hexagonal Fe2SbTe (P-6m2) by DFT (LDA) → net magnetization 0.58 μ_B/atom
cubic Ba2CoWO6 (Fm-3m), +1.5% (001) biaxial strain, out-of-plane dimension fixed by DFT (PBE) → DOS within ~0.2 eV of EF 0.475 states/eV per atom, electron spin polarization in an energy window around EF -100 %, largest on-site spin moment 2.574 Bohr magnetons; vs observed: unstrained Ba2CoWO6 (cubic double perovskite, rock-salt ordered, Fm-3m): ordered moment 2 μB (powder, for Co, 2 K, neutron diffraction)
NaLaHf2O6 (P4/mmm), at 9 GPa by PW91 → calculated band-gap energy 3.66 eV
hexagonal VNbSe4 (P-6m2) by PBE+D3(BJ) → mean atomic volume 20.2 Å³/atom
wurtzite tin monocarbide, from an initial WZ structure by MACE-MPA-0 (machine-learned potential) → mean atomic volume 16.3 Å³/atom
monoclinic Li3FeP2O8 (P2_1/m) by PBE+U → lattice parameter a 4.729 angstrom, unit cell dimension b 5.919 angstrom, cell length c 10.22 angstrom, ∠(a, c) of the conventional cell 90.50 degrees
CuHgCl4 (P-4m2) by PBEsol+D3(BJ) (remark: doubtful) → DOS within ~0.2 eV of EF 0.405 states/eV per atom, electron spin polarization in an energy window around EF -42.02 %
trigonal BaLi2S2 (P-3m1) by DFT (PBEsol) → formation enthalpy -1.63 eV per atom
BaCu2S2 (I4/mmm), +1% uniaxial strain along [100] by DFT (PBEsol) (remark: without LO-TO splitting) → ω_max(Γ) 299 cm^-1
orthorhombic Fe2Co3Ni3 (Pmmm) by PW91 → net magnetization 1.51 μ_B/atom
cubic BST 50/50 (Fm-3m), +0.5% biaxial strain parallel to (001) by MACE-MPA-0 (machine-learned potential) → E(ε) − E(0) 0.639 meV atom⁻¹, ⟨σ∥⟩ (tension positive) 1.595 GPa
hexagonal WMoCo6 (P-6m2), +2% [11-20] uniaxial strain by vdW-DF2 → calculated band-gap energy 0.00 eV
TaVN2 (Imm2) by revPBE (remark: doubtful) → DOS within ~0.2 eV of EF 0.091 states/eV per atom
monoclinic Cs4K2Mn2O5 (C2/m) by DFT (r2SCAN) → net magnetization 0.00 μ_B/atom
monoclinic TaNbC2 (C2/m) by MACE-MPA-0 (machine-learned potential) → mean atomic volume 11.3 Å³/atom
NbWS4, 2D form by DFT (PBE) → formation enthalpy -1.01 eV per atom